Simulation summary

1. Al2GaTi (I4/mmm, #139): r2SCAN+rVV10 electric field gradient V_zz at the Ga site 9.99 10²¹ V/m², gallium quadrupole asymmetry parameter 0.00, ν_NQR(⁶⁹Ga) 20.65 MHz, C_Q(⁶⁹Ga) 41.30 MHz
2. FeOCl-type titanium nitride iodide: r2SCAN+rVV10 V/N 20.8 A^3/atom [observed: volume 20.68 Å³/atom (diffraction)]
3. RuAsSe (P21/c): HSE06 computed lowest direct bandgap 1.60 eV
4. As2CuLiMn2 (P42/nmc, #137): r2SCAN, averaged at 300 K average effective mass of holes 0.96 m0
5. B2LaN2Th (Amm2, #38): isotropic Eliashberg theory in PBEsol isotropic Eliashberg T_c 0.0 K
6. ZnZr7 (Cmm2, #35): PBEsol, from the Fermi surface average unscreened plasma frequency 2.14 eV
7. Pt3SiSr (P4mm, #99): r²SCAN ρ_calc 12.42 g/cm³, ΔE vs. competing phases -49 meV per atom, N(E_F) 0.18 per eV per atom
8. Ag11Yb3 (Amm2, #38): r²SCAN magnetic moment per atom 0.00 μB per atom
9. SrHF (P-62m): HSE06 computed E_g 5.81 eV
10. RbLiCd2Bi2 (P-3m1), temperature: 600: a constant relaxation time in r2SCAN with spin-orbit coupling undoped Seebeck coefficient at 600 K -19 μV K⁻¹
11. tetragonal sodium borohydride (P42/nmc, #137): r²SCAN r2SCAN high-frequency relative permittivity 2.50
12. CuLiSb2Sr2 (P-6m2, #187): r2SCAN+rVV10 magnetic moment per atom 0.00 μB per atom
13. indium bismuthide (P4/nmm, #129): r²SCAN ρ_calc 8.52 g/cm³, ΔE vs. competing phases 57 meV per atom, N(E_F) 0.25 per eV per atom
14. BrTe2Tl2 (I4/mmm, #139): r²SCAN magnetic moment per atom 0.00 μB per atom
15. CsSe4TaTl2 (I-42m, #121): the Bethe-Salpeter equation (on r2SCAN's bands) lowest singlet exciton binding energy from the Bethe–Salpeter equation 0.331 eV, energy of the first bright exciton relative to the lowest singlet exciton 95 meV, E(S_1) − E(T_1) 246.8 meV
16. AsMgTl (F-43m, #216): r²SCAN high-frequency dielectric constant 44.52
17. TiBeC (P63/mmc): r²SCAN V/N 8.6 A^3/atom
18. Hg2Zr (I4/mmm, #139): r2SCAN+rVV10 ρ_calc 13.00 g/cm³, cohesive energy E_c 2.69 eV/atom, N(E_F) 0.532 per eV per atom
19. Ni2ScZr3 (Cmmm, #65): r²SCAN (remark: the magnetic order is undecided) maximum local magnetic moment 0.07 μ_B, net magnetization 0.03 T, abs(P(E_F)) 5 %, FM stabilisation energy against the most favourable competing order 2 meV per magnetic atom
20. AcO3Sc (Pnma, #62): r²SCAN heat of formation -3.82 eV/atom
21. Li3O2 (P31, #144), temperature: 300: Boltzmann equation in PET-MAD, on a structure that the potential relaxed and DFT didn't average phonon broadening relative to mode frequency at room temperature from the BTE with a machine-learning force field 8.5 %
22. Sb2Te3 (P-3m1): r2SCAN+D4 magnetic moment per atom 0.00 μB per atom
23. BiO6Sr2Ta (C2/m, #12): r2SCAN with spin-orbit coupling valence-band-edge spin splitting calculated with r²SCAN 0.000 meV, Rashba parameter at the VBM (r2SCAN) 0.00 eV Å, CBM spin splitting (r2SCAN) 0.000 meV, Rashba parameter at the conduction band minimum (r2SCAN) 0.00 eV Å, valley splitting at the valence band maximum (r2SCAN) 0.000 meV
24. Ca3O12Sc2Ti3 (P1, #1): r²SCAN magnetic moment per atom 0.00 μB per atom
25. As2Na2S3Se (P1, #1): r2SCAN+rVV10 heat of formation -0.70 eV/atom
26. BaCaNb4O8 (P-1, #2): r²SCAN V/N 13.4 A^3/atom
27. CdCeN2 (R-3m, #166): r²SCAN magnetic moment per atom 0.00 μB per atom
28. HoThSbO2 (P4/mmm): r²SCAN ΔE vs. competing phases 25 meV per atom
29. bismuth selenoiodide (Pnma, #62): r2SCAN+D4 heat of formation -0.49 eV/atom [observed: formation enthalpy -103 kJ/mol, or -0.355 eV per atom (at 298 K, by electromotive force measurements)]
30. natrotantite (Na2O11Ta4): r²SCAN high-frequency dielectric constant 4.77, lowest optical phonon frequency at Γ 58 cm⁻¹, ω_max(Γ) with LO–TO splitting 897 cm⁻¹, lowest polar transverse optical phonon frequency ω_TO 65 cm⁻¹, Δn(0) 2.09
31. As5Re3SbSn (Fmm2, #42): r2SCAN+rVV10 (remark: without LO-TO splitting) highest optical phonon frequency at Γ 278 cm⁻¹
32. AuCl3Rb (C2/m, #12): r²SCAN splitting between the top two valence bands at the VBM 0.72 eV, minimum energy separation to the next conduction band for states near the CBM 3.41 eV, smallest separation ΔE_min to the next band for near-edge hole states 0.58 eV, larger m*_DOS of the two carrier types (r2SCAN) 1.39 m0